tetragonal LiBiHf₂O₆ in I4̄2m, tetragonal by DFT-PBEsol => lattice constant a 5.596 Å, c-axis lattice parameter 8.178 Å, density ρ 8.676 g cm⁻³, mean nearest-neighbour distance 2.139 Å, shortest Bi–X distance (X in the first shell) 2.398 Å, distance from bismuth to the furthest atom in its first coordination sphere 2.398 Å
tetragonal LiCuZr₄Sb₆ in I4̄2m, tetragonal, -2% uniaxial strain along [110] by DFT-PBEsol => lattice constant a 5.506 Å, c-axis lattice parameter 17.14 Å, density ρ 7.455 g cm⁻³, mean nearest-neighbour distance 2.852 Å, shortest Li–X distance (X in the first shell) 2.754 Å, distance from lithium to the furthest atom in its first coordination sphere 3.061 Å
orthorhombic AlB₃N₄ in Pmm2, orthorhombic, at 2 GPa by PBE+D3(BJ) => lattice constant a 2.632 Å, unit cell dimension b 6.309 Å, c-axis lattice parameter 4.696 Å, density ρ 2.458 g cm⁻³, mean nearest-neighbour distance 1.496 Å, shortest B–X distance (X in the first shell) 1.363 Å
TaNb4C5 in C2/m, +1.5% uniaxial strain along [010] by DFT-PBEsol => lattice constant a 10.38 Å, unit cell dimension b 3.191 Å, c-axis lattice parameter 7.672 Å, density ρ 9.182 g cm⁻³, mean nearest-neighbour distance 2.212 Å, shortest C–X distance (X in the first shell) 2.202 Å
Pb2SiC in Pmm2, -1.2% uniaxial strain along [001] by rev-vdW-DF2 => lattice constant a 3.176 Å, unit cell dimension b 3.588 Å, c-axis lattice parameter 8.190 Å, density ρ 8.085 g cm⁻³, mean nearest-neighbour distance 2.244 Å, shortest Pb–X distance (X in the first shell) 2.421 Å
monoclinic Pb₂NiB₂O₆ in P2₁/c, monoclinic by PBE+U => lattice constant a 5.691 Å, unit cell dimension b 9.086 Å, c-axis lattice parameter 6.360 Å, lattice angle β of the conventional cell 116.2 deg
GeC in P63/mmc by r2SCAN+D3(BJ) => lattice constant a 3.212 Å, c-axis lattice parameter 7.244 Å, density ρ 4.344 g cm⁻³, mean nearest-neighbour distance 1.854 Å, shortest Ge–X distance (X in the first shell) 1.854 Å, distance from germanium to the furthest atom in its first coordination sphere 1.854 Å
monoclinic Cd₂NiTa₂O₈ in C2/c, monoclinic by PBE+U => lattice constant a 19.51 Å, unit cell dimension b 6.223 Å, c-axis lattice parameter 5.382 Å, lattice angle β of the conventional cell 91.50 deg
wurtzite ZnSe by DFT-PBEsol => lattice constant a 3.976 Å, c-axis lattice parameter 6.533 Å, density ρ 5.359 g cm⁻³, mean nearest-neighbour distance 2.439 Å; vs measured: a = 4.003, c = 6.54 Å (single crystal), density 5.26 g/cm³ (wurtzite, 300 K)
hexagonal NdNi₅Sn in P6₃/mmc, hexagonal by DFT-PBE => lattice constant a 4.917 Å, c-axis lattice parameter 19.70 Å; vs measured: a = 4.923 Å
orthorhombic ordered NbAs₀.₅P₀.₅ in Imm2, orthorhombic, -1% biaxial strain in the (001) plane by DFT-PBE => lattice constant a 3.352 Å, unit cell dimension b 3.399 Å, c-axis lattice parameter 11.72 Å, density ρ 7.259 g cm⁻³, mean nearest-neighbour distance 2.557 Å, shortest Nb–X distance (X in the first shell) 2.534 Å
tetragonal Th₂Cu in I4/mcm, tetragonal by DFT (r2SCAN) => lattice constant a 7.316 Å, c-axis lattice parameter 5.709 Å, density ρ 11.47 g cm⁻³, mean nearest-neighbour distance 3.015 Å; vs measured: a = 7.28 Å (CuAl2 type (C16), X-ray powder diffraction)